We ran TPSS on CoVSe4 in Cmmm and found that its average DOS within approximately ±0.2 eV of the Fermi level is 0.712 states/eV per atom.
We ran PBEsol on Ge2N2O in Cmc21 and found that its minimum optical phonon frequency ω_min at the Γ point (imaginary modes negative) is 136.3 1/cm.
Experimentally, VO2 (P42/mnm) at ambient pressure has a volume of 9.77 Å³/atom (diffraction). When rutile VO2 in P42/mnm (at 10 GPa) is calculated with r²SCAN, the average volume per atom is 9.3 A^3/atom.
When SrCaTi2O6 in Cmcm (-1.5% biaxial strain in the (010) plane) is calculated with rigid-ion Morse (force field), the average volume per atom is 11.5 A^3/atom.